Calculated properties

crystal  symmetry  case  method  calculated band gap [eV]  experiment
MgBeGe2P4  I-4  -2.4% biaxial strain in the (001) plane  HSE06 hybrid DFT  1.79  -
Cu3In3SiSe8  P-4  -  GW (G0W0@r2SCAN)  0.93  -
TiRhCu2  P4/nmm  -  HSE06 hybrid DFT  0.00  -
FeSi-type RuSi  -  -  r2SCAN meta-GGA  0.29  band gap 0.26 eV (electrical transport)
spinel CdIn2O4  Fd-3m  -  HSE06 hybrid DFT  2.54  -
Ca2PdO4  Cmmm  -  CAM-B3LYP  6.00  -
Ta2NbRu6Pt3  C2/m  at 4 GPa  DFT-LDA  0.00  -
AuRhS2  R-3m  -  HSE06 hybrid DFT  1.70  -